Calculated properties

With PBEsol, we obtain for Nb2MoZn [P4/mmm, #123] a volume of 16.0 Å³ per atom.
With r2SCAN, we obtain for Y2Sc2SeS3 [Pm, #6] a volume of 20.3 Å³ per atom.
Calculations on lutetium sesquisulfide [Fddd, #70] with PET-OMat-S (machine-learned potential) yield a volume of 24.3 Å³ per atom.
With r2SCAN, we obtain for PbCdSn2Sb4 [I-4] a volume of 38.0 Å³ per atom.
Calculations on Ti2CSi MAX phase (+1% biaxial strain parallel to (0001)) with HSE06 yield a volume of 12.8 Å³ per atom.
With SCAN, we obtain for Ga4CN2O [I-42m, #121] a volume of 11.8 Å³ per atom.
With MACE-MPA-0 (machine-learned potential), we obtain for Ca2CuN2 [C2/m] (remark: doubtful: it relaxed to a cell whose proportions differ from the given one's by over 8%) a volume of 16.3 Å³ per atom.
With PBEsol, we obtain for KNbO3 [Amm2] a volume of 12.8 Å³ per atom. Measurements on it find a volume of 12.94 Å³/atom (diffraction).